DFT results

PBEsol gives ZnBeSeTe [P3m1] (remark: doubtful) a mean electronic relative permittivity of 7.567 and a long-wavelength refractive index (mean over directions) of 2.751.

PET-OMAD-S (machine-learned potential) gives Sn2CuAu [P-3m1] (remark: without LO-TO splitting) a top optical phonon of 209 cm-1.

PBE+D3(BJ) gives Mo2WReS8 [P-6m2] a volume of 17.1 Å³/atom.

PBE predicts that SnPbCs2Cl6 [P4/mmm] has a mean electron mass of 0.25 m_e.

Measurements on unstrained Al4C3 (R-3m) find a volume of 11.42 Å³/atom (diffraction). PBE predicts that rhombohedral Al4C3 [R-3m] (ε_biax = +1.5% in the (0001) plane) has a volume of 12.0 Å³/atom.

PBEsol predicts that AlSc4YN6 [Pm] has a lattice constant a of 5.530 Å, a lattice constant b of 3.167 Å, a lattice constant c of 7.761 Å, a density of 4.641 g/cm³, a mean distance to the nearest neighbour of 2.187 Å and a β of the conventional cell of 90.53 °.

PBE gives Nb2SrBaO6 [P4/mmm] (P = 3 GPa) a density of states within about 0.2 eV of the Fermi level of 0.252 states/eV per atom.

PBEsol gives NiCoFe [I4mm] an energy of formation of 0.01 eV/atom.

PET-OMAD-S (machine-learned potential) gives TiZrPb2O6 [I4mm] (remark: doubtful: it relaxed to a cell whose proportions differ from the given one's by over 8%) a volume of 13.3 Å³/atom.

revPBE+D3 gives ordered Cd0.5Hg0.5Te [R3m] an energy of formation of -0.20 eV/atom.

MACE-MPA-0+D3(BJ) (machine-learned potential) predicts that NbTaLi2O6 [P4/mmm] (remark: without LO-TO splitting) has a top optical phonon of 914 cm-1.

PBEsol predicts that cubic MnCsF3 has an elastic Debye temperature of 329.2 K.

r2SCAN gives V8Rb2O17 [C2/m] a net moment of 0.30 μB/atom.

PBE predicts that Sn3MnTi5 [P63/mcm] has a lattice constant a of 8.241 Å and a lattice constant c of 5.499 Å.

Experiment gives unstrained MgF2 (P42/mnm) an optical gap of 11.8 eV (single crystal). GW (G0W0@PBE) predicts that rutile MgF2 [P42/mnm] (-4.5% uniaxial deformation along [100], cell otherwise fixed) has a calculated smallest direct gap of 11.72 eV.

Experiment gives unstrained Al2SrSi2 (trigonal CaAl2Si2-type, P-3m1) a = 4.19, c = 7.429 Å (powder XRD). PBE gives Al2SrSi2 [P-3m1] (ε_biax = +1.5% in the (0001) plane) a lattice constant a of 4.270 Å, a lattice constant c of 7.372 Å, a density of 2.821 g/cm³, a mean distance to the nearest neighbour of 2.691 Å, a shortest distance from Sr to its first shell of neighbours of 3.198 Å and a longest distance from Sr to its first shell of neighbours of 3.198 Å.